We ran DFT-r2SCAN on ZrSi2N4 (space group No. 82) and found that its volume is 12 A^3/atom.

When Ca2As2O7 (space group No. 74) is calculated with DFT-r2SCAN, the volume is 11 A^3/atom.

When IrLuO4 (space group No. 14) is calculated with DFT-r2SCAN, the volume is 12 A^3/atom.

When Mn3MoNbP5 (space group No. 62) is calculated with r2SCAN+rVV10, the volume is 14 A^3/atom.

We ran DFT-r2SCAN on Bi2AuAg2Cs3 (space group No. 12) and found that its volume is 39 A^3/atom.

When FeSi3 (space group No. 47) is calculated with DFT-r2SCAN, the volume is 13 A^3/atom.

When ZnSb2Te4 (space group No. 164) is calculated with HSEsol, the volume is 31 A^3/atom.

We ran r2SCAN+rVV10 on InSb (space group Pnnm) and found that its volume is 35 A^3/atom. In experiments on InSb (F-43m), the volume is 34.12 Å³/atom (diffraction).

We ran DFT-r2SCAN on Ti2SrH6 (space group No. 2) and found that its volume is 11 A^3/atom.

When GeC (space group P21/m) is calculated with r2SCAN+rVV10, the volume is 16 A^3/atom.

When alpha-Ni2P2O7 is calculated with r2SCAN+U, the volume is 11 A^3/atom.

When RuO7N2 (space group No. 12) is calculated with r2SCAN+rVV10, the volume is 13 A^3/atom.

We ran DFT-r2SCAN on Al2Mo3N6 (space group P6322) and found that its volume is 10 A^3/atom.

We ran DFT-r2SCAN on CuFeO(AsO4) (space group Pnnm) and found that its volume is 13 A^3/atom.

When AlInSe2S (space group No. 62) is calculated with r2SCAN+rVV10, the volume is 26 A^3/atom.

We ran r2SCAN+rVV10 on InGeSb (space group No. 156) and found that its volume is 31 A^3/atom.